Simulation summary

LaYRu2Co2B4 in C222, +1.5% uniaxial strain along [100]
functional: DFT-PBEsol
V/N: 13.6 A^3/atom

zinc-blende AlAs in F-43m
functional: DFT-PBEsol
V/N: 22.9 A^3/atom
experimental value: volume = 22.67 Å³/atom (diffraction)

ordered Mg₀.₂Zn₀.₈O in R3̄m
functional: DFT-PBEsol
V/N: 9.6 A^3/atom

BeGePAs in I2₁2₁2₁
functional: PET-OMAD-S (machine-learned potential)
V/N: 18.4 A^3/atom